Simulation summary

Mg3S2Se [#71], (0 1 0) slab, 10.6 Å slab
functional: r2SCAN
computed band-gap energy: 2.89 eV

Ti2Pd2Ag, (100) film, about 15 Å thick (on the ordered crystal's own axes), with Ni for the outermost Pd
functional: PBEsol
computed band-gap energy: 0.00 eV

NbVMo2 [Fm-3m], (110) surface, 6.6 Å film
functional: HISS+SOC
computed band-gap energy: 0.00 eV

Ti2Co8CuNi [#115]
functional: r2SCAN
remark: doubtful
computed band-gap energy: 0.00 eV

CoPt2Ni2Si4 [#156], (11-20) slab, 3.9 Å slab
functional: HISS
computed band-gap energy: 0.00 eV

Mg2Ir2Si [#127], (1 0 0) slab, 9.1 Å slab
functional: HSE06
computed band-gap energy: 0.00 eV

Ni4Co2AuIn3 [Pm]
functional: r2SCAN
computed band-gap energy: 0.00 eV

NbCoTe2 [#64]
functional: r2SCAN
computed band-gap energy: 0.00 eV

BaSrSeTe [#160], (11-20) slab, 11.6 Å slab
functional: r2SCAN
computed band-gap energy: 1.87 eV

Pb4GeSe5 [#79], (1 0 0) slab, 9.5 Å slab
functional: HSEsol
computed band-gap energy: 1.58 eV
experiment: bulk Pb4GeSe5 (alloy, Fm-3m): band gap = 0.35 eV (300 K)

In3Al2P3Sb2 [#8], (0 1 0) slab, 6.3 Å slab
functional: HSE06
computed band-gap energy: 0.99 eV

Cs3Rb2CuBi2 [#166]
functional: WC
computed band-gap energy: 0.37 eV

Cr12Ga2Sn [#87]
functional: HSE06
computed band-gap energy: 0.00 eV

Si2S3 [#148]
functional: r2SCAN+rVV10
computed band-gap energy: 0.74 eV

Ta3WC3 [R3m]
functional: HISS
computed band-gap energy: 0.00 eV

CuAl2-type Ta2Ni, (1 0 0) slab, 12.3 Å slab
functional: mBEEF
computed band-gap energy: 0.00 eV
experiment: bulk Ta2Ni (C16, I4/mcm): band gap = 0 eV (a metal, no gap)

CoNiSi [Pnma], (110) surface, 7.3 Å film
functional: HSE06
computed band-gap energy: 0.00 eV

Co2PdNi2, (10-11) slab, ≈9-Å-thick layer, indices in the ordered crystal's lattice basis
functional: LDA
computed band-gap energy: 0.00 eV

LiGaO2 [I-42d], (110) surface, 9.5 Å film
functional: r2SCAN+D3(BJ)-ATM
computed band-gap energy: 3.27 eV
experiment: bulk LiGaO2 (orthorhombic, Pna21): band gap = 5.6 eV

rock-salt LuS [Fm-3m]
functional: HSE06
computed band-gap energy: 0.00 eV

RbGaH [#12]
functional: LDA
computed band-gap energy: 0.00 eV

TiCuAl [#187], (11-20) slab, 8.4 Å slab
functional: HSEsol
computed band-gap energy: 0.00 eV

LaAuSi [#187], (11-20) slab, 10.8 Å slab
functional: HSE06
computed band-gap energy: 0.00 eV

Cu8Sb, (110) slab, roughly 11 angstroms thick
functional: HISS
computed band-gap energy: 0.00 eV

Nb2CrMn3Ru6 [#12]
functional: HSE06
computed band-gap energy: 0.00 eV

YNi3Si2 [#191]
functional: rev-vdW-DF2+U+SOC
computed band-gap energy: 0.00 eV

Ru2Rh3Pt2 [C2/m]
functional: HSE06
computed band-gap energy: 0.00 eV

TaTiNbW4Cr [#8]
functional: HSE06
computed band-gap energy: 0.00 eV

Mg5Se2S2Te [Cm]
functional: M06
computed band-gap energy: 3.31 eV

SrRh2As2 [I4/mmm], (101) surface, 19.1 Å film
functional: HISS
computed band-gap energy: 0.00 eV

ordered Mg0.5Hg0.5I [#166], (11-20) slab, 12.3 Å slab
functional: PBEsol
computed band-gap energy: 1.21 eV

K2TiBr4I2 [C2/m], (001) surface, 18.7 Å film
functional: HSE12
computed band-gap energy: 2.80 eV